[evGW0@PBEsol] SrSiN2 [I-42d]: computed lowest direct band-gap energy E_dir = 5.070 eV [observed: SrSiN2 (P21/c): band gap = 4.2 eV (powder, diffuse reflectance)]
[HSE06] KRbLiVTe4 [I-4]: electron effective mass = 1.43 m_e
[AM05] SrCa4CdTe6 [C2/m]: mh* (harmonic average over directions) = 0.331 m_e
[MACE-MPA-0 (machine-learned potential)] Be2Hg2ZnS5 [I-4m2]: bulk elastic modulus = 66 GPa
[r²SCAN] tetragonal scheelite lutetium niobate, +1% isotropic strain within the (001) plane: lowest optical-branch frequency at the BZ center (negative for an imaginary mode) = 110.3 cm⁻¹, ε∞ (isotropic average) = 4.567, directionally averaged long-wavelength refractive index = 2.137, birefringence (ne − no) = -0.086
[rev-vdW-DF2] BaSrFe2Rh2P4 [C222]: E_f = -0.92 eV/atom
[r²SCAN] Rh3CuAl2 [P4/mmm]: near-Fermi-level density of states (DOS, window half-width ≈ 0.4 eV) = 0.549 states/eV per atom
[HSE06] MgCaS2 [R-3m]: computed lowest direct band-gap energy E_dir = 4.683 eV